Simulation summary

Calculations on Li2 Na1 O9 Ta3 in P-3m1, no. 164 with hybrid DFT (HSE06) yield a calculated band gap of 3.65 eV.
Calculations on Ag1 Au3 In3 Pd2 in P-62m, no. 189 with DFT (r2SCAN) yield a calculated band gap of 0.00 eV.
In the lab, NbTe2 (C2/m) shows a volume of 26.20 Å³/atom (diffraction). Calculations on monoclinic NbTe<sub>2</sub> with rev-vdW-DF2 yield a volume of 26.2 Å³ per atom.
With r2SCAN+D3(BJ), we obtain for In1 S3 Sb1 in P3m1, no. 156 a volume of 23.4 Å³ per atom.
Calculations on Ca2 O6 Pb1 Ta1 in R3, no. 146 with MACE-MPA-0 (machine-learned potential) yield a G<sub>H</sub> of 40.17 GPa, an E<sub>Hill</sub> of 107.0 GPa, an elastic stiffness c11 of 195.5 GPa, an elastic stiffness c12 of 100.9 GPa, an elastic stiffness c13 of 70.27 GPa and an elastic stiffness c33 of 124.3 GPa.
Calculations on Al1 Ca1 In2 Mg1 in I-4m2, no. 119 with optB88-vdW yield a near-Fermi-level density of states (DOS, window half-width ≈ 0.2 eV) of 0.252 states/eV per atom.
Calculations on C10H4Br2N4S4 in P21/c (at 2 GPa) with HSE06+D3(BJ) yield a calculated minimum direct band gap of 1.923 eV and a reciprocal of the direction-averaged inverse hole effective mass of 1.014 m_0.
With DFT-PBEsol, we obtain for Ba1 Mn1 O6 Os1 in P312, no. 149 ((0001) plane strained biaxially by -1.5%) a magnetization M of 0.33 μB/atom.
With rMS-RPBEl, we obtain for HfNb3Co8Ru4 in Pm-3m (remark: doubtful: it includes the strain energy of another functional's geometry) a formation energy of -0.02 eV per atom.
With hybrid DFT (HSE06), we obtain for Cu1 F6 Mo1 in R-3, no. 148 (remark: doubtful) a maximum spin magnetic moment on a single atom of 1.633 μB.
With rev-vdW-DF2, we obtain for Ga3 In1 P4 in P3m1, no. 156 ((10-10) plane strained biaxially by -3%) an average electron effective mass of 0.18 m_0.
Calculations on Ba1 Cu2 Se4 Si1 in I222, no. 23 (under uniaxial strain of +1.6% in the [100] direction) with DFT (r2SCAN) yield a volume of 25.6 Å³ per atom.